DFT results

Al₂NP [P3m1], -1% biaxial strain in the (11-20) plane | PBE (remark: without LO-TO splitting) | highest zone-center phonon: 644 cm⁻¹
Zn4SSe2Te [Cm] | PET-OMAD-S (machine-learned potential) (remark: without LO-TO splitting) | highest zone-center phonon: 299 cm⁻¹
Mg₅Cd₂O₇ [R3̄m] | MACE-MPA-0 (machine-learned potential) (remark: without LO-TO splitting) | highest zone-center phonon: 561 cm⁻¹
rock-salt LuTe [Fm3̄m] | PBEsol (remark: without LO-TO splitting) | highest zone-center phonon: 153 cm⁻¹
Na₂SnPbI₆ [P4/mmm], at 3 GPa | PET-OMAD-S (machine-learned potential) (remark: without LO-TO splitting) | highest zone-center phonon: 157 cm⁻¹
W₂RuPt [Pmm2] | SevenNet-l3i5 (machine-learned potential) (remark: without LO-TO splitting) | highest zone-center phonon: 203 cm⁻¹
BaTiO₃ [P4mm], on the lattice of PbTiO3 | PBE (remark: without LO-TO splitting) | highest zone-center phonon: 689 cm⁻¹; vs measured: unstrained BaTiO3 (tetragonal perovskite, P4mm): highest zone-centre phonon 520 cm⁻¹ (powder, 300 K, Raman spectroscopy)
Sr2HfZrO6 [P4/m] | PBEsol (remark: without LO-TO splitting) | highest zone-center phonon: 780 cm⁻¹
PbCuO2 [P4mm] | LDA (remark: without LO-TO splitting) | highest zone-center phonon: 547 cm⁻¹
Li₃NO₄ [Pnma] | MACE-MPA-0+D3(BJ) (machine-learned potential) (remark: without LO-TO splitting) | highest zone-center phonon: 910 cm⁻¹
Al₂Mo [P3̄m1] | PET-OMAD-S (machine-learned potential) (remark: without LO-TO splitting) | highest zone-center phonon: 433 cm⁻¹
2H-GaSb | MACE-MPA-0+D3(BJ) (machine-learned potential) (remark: without LO-TO splitting) | highest zone-center phonon: 214 cm⁻¹; vs measured: GaSb (zinc blende, F-43m): highest zone-centre phonon 225.6 cm⁻¹ (Raman scattering)
B2 NiZn | PET-MAD-S 1.6 (machine-learned potential) (remark: without LO-TO splitting) | highest zone-center phonon: 253 cm⁻¹
InAlO₃ [R3c], +1.5% biaxial strain in the (0001) plane | SevenNet-0 (machine-learned potential) (remark: without LO-TO splitting) | highest zone-center phonon: 632 cm⁻¹
alpha-LiBi, at 4 GPa | r²SCAN (remark: doubtful; without LO-TO splitting) | highest zone-center phonon: 296 cm⁻¹
TiSiO4 [Pmc21] | MACE-MPA-0 (machine-learned potential) (remark: without LO-TO splitting) | highest zone-center phonon: 1068 cm⁻¹
BeZn₂ [Amm2] | MACE-MPA-0 (machine-learned potential) (remark: without LO-TO splitting) | highest zone-center phonon: 369 cm⁻¹
dolomite (CaMgC₂O₆), -3.6% biaxial strain in the (0001) plane, other dimensions held | PBEsol (remark: without LO-TO splitting) | highest zone-center phonon: 1490 cm⁻¹; vs measured: unstrained CaMgC2O6 (R-3): highest zone-centre phonon 1441 cm⁻¹ (295 K, Raman)
HfZrSiGeO8 [I-4m2] | SevenNet-0 (machine-learned potential) (remark: without LO-TO splitting) | highest zone-center phonon: 938 cm⁻¹
SrMg₂N₂ [P3̄m1], -1.2% biaxial strain in the (0001) plane | PBE (remark: without LO-TO splitting) | highest zone-center phonon: 482 cm⁻¹
SrAl₂Te₄ [I422] | PBEsol (remark: without LO-TO splitting) | highest zone-center phonon: 343 cm⁻¹
hexagonal MoP, +2.4% biaxial strain in the (0001) plane, other dimensions held | SevenNet-l3i5 (machine-learned potential) (remark: without LO-TO splitting) | highest zone-center phonon: 352 cm⁻¹; vs measured: unstrained MoP (P-6m2): highest zone-centre phonon 409 cm⁻¹ (single crystal, Raman at room temperature)
AlSb [F-43m], +3% uniaxial strain along [001] | PBEsol (remark: without LO-TO splitting) | highest zone-center phonon: 309 cm⁻¹; vs measured: unstrained AlSb (F-43m): highest zone-centre phonon 319 cm⁻¹ (infrared reststrahlen reflectivity)
ZrZn2Ge [P4/mmm] | SevenNet-0 (machine-learned potential) (remark: without LO-TO splitting) | highest zone-center phonon: 215 cm⁻¹